According to DFT (PBEsol), orthorhombic BaCl$_{2}$ (+0.75% biaxial strain in the (100) plane) has a unit cell dimension a of 7.724 Å, a lattice constant b of 4.721 Å, a unit cell dimension c of 9.430 Å, a ρ of 4.022 g/cm3, a mean nearest-neighbour distance of 3.101 Å and a shortest Ba–X distance (X in the first shell) of 3.058 Å. Measurements on BaCl2 (Pnma) find a = 7.878, b = 4.736, c = 9.436 Å (polycrystal, 295 K, X-ray diffraction, on the paper's own axes). Measurements on unstrained BaCl2 (Pnma) find a density of 3.856 g/cm³ (297 K).
According to DFT (PBEsol), L21 SnCo$_{2}$Ta has a lowest optical-branch frequency at the BZ center (negative for an imaginary mode) of 116.0 cm⁻¹.
At the r²SCAN+SOC level, Cu$_{4}$ScY$_{3}$ (Im$\bar{3}$m, no. 229) (remark: doubtful: it includes the strain energy of another functional's geometry) shows a formation enthalpy of -0.2 eV per atom.
At the r²SCAN+SOC level, Bi$_{2}$Th (P4/nmm, no. 129) (at 4 GPa) shows an electronic density of states near the Fermi level (within about 0.2 eV) of 0.384 states/eV per atom.
According to DFT (PBEsol), Si$_{3}$CO$_{8}$ (C2, no. 5) has an average electron effective mass of 0.52 m₀.
At the PW91 level, Ag5CuIn2 (Pmm2) shows a formation enthalpy of 0.0 eV per atom.
At the DFT (PBEsol) level, Ag$_{3}$Co (Pmm2, no. 25) shows a largest Co–ligand distance in the first coordination shell of 2.804 Å.
At the rigid-ion Morse (force field) level, ordered Mg$_{0.5}$Zn$_{0.5}$O (R$\bar{3}$m, no. 166) (+1.6% biaxial strain in the (0001) plane) shows an atomic volume of 9 Å³ per atom.
At the DFT (PBEsol) level, ordered Zr$_{0.5}$Hf$_{0.5}$GeS$_{4}$ (Immm, no. 71) (on the lattice of ZrTiGe2S8) shows a calculated energy band gap of 0.0 eV.
According to DFT (PBEsol), NbFePb$_{2}$O$_{6}$ (P4/mmm, no. 123) (+0.75% biaxial strain in the (100) plane) has a net magnetic moment μ of 0.4 μB/atom.
According to DFT-LDA, Ga$_{2}$CaSe$_{4}$ (I$\bar{4}$, no. 82) (remark: without LO-TO splitting) has a maximum zone-center phonon frequency (no LO-TO splitting) of 268 cm⁻¹.
According to r2SCAN meta-GGA, AlPO$_{4}$ (I$\bar{4}$, no. 82) has a ρ of 2.186 g/cm3, a unit cell dimension a of 5.008 Å, a unit cell dimension c of 7.386 Å and an average distance from the Al site to its 4 nearest neighbors of 1.736 Å. In experiments on it, a = 4.85, c = 6.6 Å (diffraction). In experiments on AlPO4 (P3121), the density is 2.57 g/cm³ (printed as specific gravity).
According to DFT-LDA, Al$_{2}$NiLi (Fm$\bar{3}$m, no. 225) has a lowest optical-branch frequency at the BZ center (negative for an imaginary mode) of 231.2 cm⁻¹.
At the r²SCAN+rVV10 level, ordered W$_{0.5}$Mo$_{0.5}$SeTe (P3m1, no. 156) shows a calculated energy band gap of 0.8 eV.
According to DFT (PBE), Zn3SSeTe (P3m1) (+0.75% biaxial strain in the (0001) plane) has a unit cell dimension a of 4.128 Å, a unit cell dimension c of 9.995 Å, a ρ of 4.895 g/cm3, a mean nearest-neighbour distance of 2.462 Å, a shortest Zn–X distance (X in the first shell) of 2.348 Å and a largest Zn–ligand distance in the first coordination shell of 2.661 Å.
At the DFT (PBE) level, HfZrN2 (C2/m) shows an electronic density of states near the Fermi level (within about 0.2 eV) of 0.317 states/eV per atom.
At the DFT (PBEsol) level, Al$_{10}$TiW (P312, no. 149) (remark: doubtful) shows an electronic density of states near the Fermi level (within about 0.4 eV) of 0.473 states/eV per atom.
At the EAM (force field) level, MoTa (Cmmm, no. 65) (+3.6% shear strain between [100] and [010]) shows a strain energy E$_{s}$ of 7.102 meV per atom and a shear stress σ$_{s}$ of 3.808 GPa.
According to DFT (PBE), Hf3Ti5Si8 (Pm) (+1.5% biaxial strain in the (001) plane) has a largest Ti–ligand distance in the first coordination shell of 2.824 Å and a strain component in the direction normal to (001) of -0.778 %.
According to DFT (PBEsol), Zr$_{3}$SiO$_{4}$ (Imm2, no. 44) has an atomic volume of 12 Å³ per atom.
At the rev-vdW-DF2 level, CoFeSeTe (Pmm2, no. 25) (-0.75% biaxial strain in the (001) plane) shows a unit cell dimension a of 3.687 Å, a lattice constant b of 3.695 Å, a unit cell dimension c of 5.694 Å, a ρ of 6.879 g/cm3, a mean nearest-neighbour distance of 2.333 Å and a shortest Te–X distance (X in the first shell) of 2.463 Å.
At the PBE+D3(BJ) level, WTaS$_{3}$Se (P3m1, no. 156) (+1% biaxial strain in the (0001) plane) shows an electronic density of states near the Fermi level (within about 0.2 eV) of 0.422 states/eV per atom, a strain energy E$_{s}$ of 2.758 meV per atom and an average in-plane normal stress (+ tensile, − compressive) of 2.495 GPa.
At the PBE+D3(BJ)-ATM level, Ag3NbSe4 (P-43m) (remark: without LO-TO splitting) shows a maximum zone-center phonon frequency (no LO-TO splitting) of 273 cm⁻¹.
According to PET-MAD-S 1.6 (machine-learned potential), cuprite-type Ag$_{2}$O (+0.75% uniaxial strain along [110]) has an atomic volume of 18 Å³ per atom. As measured, unstrained Ag2O (Pn-3m) has a volume of 17.50 Å³/atom (diffraction).